First-principles data

r²SCAN+rVV10 run on PbSi2Se2 (P-3m1) finished: bulk modulus K = 61 GPa
DFT (PBEsol) run on Cr3Re2C4 (01-12) (R3m), spin-unpolarized finished: γ_surf = 3.62 J m⁻²
HSE06 hybrid DFT run on 4H-ZnS, temperature: 300 finished: lattice contribution to the thermal conductivity at room temperature, maximum over all directions (Boltzmann transport, HSE06) = 31.09 W m-1 K-1, average lattice thermal conductivity without isotope scattering at room temperature from the Boltzmann transport equation using HSE06 = 33.05 W m-1 K-1, fraction of the scattering of heat-carrying phonons arising from four-phonon (4ph) processes in an HSE06 Boltzmann transport calculation at room temperature = 16.4 %, phonon mean free path at 50% cumulative lattice thermal conductivity at room temperature (BTE, HSE06) = 349.9 nm, a-axis lattice thermal conductivity at room temperature (BTE, HSE06) = 31.09 W m-1 K-1, BTE-calculated LTC along the b axis at room temperature using HSE06 = 31.09 W m-1 K-1; vs observed: ZnS (wurtzite, P63mc): thermal conductivity 27 W/(m K) (in the basal plane)
Boltzmann equation in r²SCAN run on rock-salt BaO, temperature: 600 finished: r2SCAN Boltzmann-equation mean phonon linewidth relative to frequency at 600 K = 24.70 %
r2SCAN meta-GGA run on Mg2GaSbN4 (0 1 2) (Pc) (remark: may be polar) finished: γ_surf = 1.85 J m⁻²
r²SCAN+DMFT at 600 K with a fixed double counting, paramagnetic, with an assumed rate for phonons run on CrCoGa2 (P21/c), double counting: fixed, bands: r2scan, kelvin: 600 finished: electrical resistivity at 600 K from dynamical mean-field theory = 168 μΩ-cm, Seebeck coefficient S at T = 600 K from dynamical mean-field theory = -4 μV/K
HSE06 hybrid DFT run on CaWN2 (R3m) finished: calculated smallest direct band-gap energy Eg,dir = 1.90 eV
r2SCAN meta-GGA run on AgCd2InSb4 (Pc) finished: mass density = 6.69 g cm⁻³, formation energy with respect to competing phases = 55 meV/atom, cohesive energy Ec = 2.26 eV/atom
r²SCAN with independent particles and HSE06's gap run on Zn3Ge2Te5 (R3m) finished: difference in optical absorption threshold between polarizations = 0.23 eV, ion-clamped dielectric constant within the independent-particle approximation (IPA) = 16.24, theoretical maximum solar cell efficiency for a film 30 nm thick = 22.9 %, linear absorption coefficient at a wavelength of 589 nm = 55.63 per μm
r2SCAN meta-GGA run on Re2OsB6 (P63/mmc) finished: minimum over directions of the r2SCAN phonon-limited resistivity ρ at room temperature = 4.65 μΩ-cm, ρ_max/ρ_min over crystal directions in r2SCAN = 2.55, phonon-limited electrical resistivity at 77 K from the Ziman formula = 0.73 μΩ-cm, temperature coefficient of the phonon-limited resistivity at room temperature in r2SCAN = 0.438 % per K, τ_Drude (300 K, r2SCAN) = 25.1 fs, unscreened plasma frequency ωp from the r²SCAN functional = 5.00 eV
r²SCAN+rVV10 run on HgIn2Se4 (I-42m) finished: calculated band gap Eg = 0.91 eV; vs observed: HgIn2Se4 (I-4): band gap 1.45 eV
r²SCAN+rVV10 run on AcTa2O6 (P4/mmm) finished: transport spin polarization (negative if minority spins dominate) = 0.00 %, root mean square Fermi velocity = 3.92 10⁵ m/s, minimum directional plasma frequency = 2.75 eV, resistivity × mean free path (ρλ) = 21.6 10⁻¹⁶ Ω m², resistivity–mean free path product along the most favorable axis = 19.0 10⁻¹⁶ Ω m², worst-axis ρλ product = 23.1 10⁻¹⁶ Ω m²